{"compound": "rhombohedral Na9CoSi6O18", "space_group": "No. 148", "method": "HSE", "calculated minimum vertical gap between the valence and conduction bands [eV]": 4.93}
{"compound": "orthorhombic LaMoO3", "space_group": "No. 62", "method": "r2SCAN+U", "calculated minimum vertical gap between the valence and conduction bands [eV]": 3.00}
{"compound": "tetragonal NaLiTe", "space_group": "No. 129", "method": "HSE06+D3", "calculated minimum vertical gap between the valence and conduction bands [eV]": 3.40, "D_calc [g/cc]": 3.50, "E_hull (compound itself excluded from the hull) [meV atom⁻¹]": 80}
{"compound": "KNaRuOsO6", "space_group": "P63mc", "method": "HSE", "calculated minimum vertical gap between the valence and conduction bands [eV]": 1.18}
{"compound": "monoclinic Si15As11", "space_group": "No. 10", "method": "HSE", "calculated minimum vertical gap between the valence and conduction bands [eV]": 1.07}
{"compound": "tetragonal MgZnGe2As4", "space_group": "No. 82", "method": "HSE", "calculated minimum vertical gap between the valence and conduction bands [eV]": 1.15}
{"compound": "orthorhombic AgNbO3", "space_group": "No. 57", "method": "HSE", "calculated minimum vertical gap between the valence and conduction bands [eV]": 3.41, "calculated energy gap including spin-orbit interaction [eV]": 3.32, "D_calc [g/cc]": 6.74, "E_hull (compound itself excluded from the hull) [meV atom⁻¹]": 42, "experiment": "band gap 2.8 eV (polycrystal, UV-vis absorption); AgNbO3 (perovskite type): density 6.782 g/cm³ (X-ray cell volume)"}
{"compound": "monoclinic BiCd2BF4", "space_group": "No. 5", "method": "HSE", "calculated minimum vertical gap between the valence and conduction bands [eV]": 1.78, "D_calc [g/cc]": 4.22, "E_hull (compound itself excluded from the hull) [meV atom⁻¹]": -3}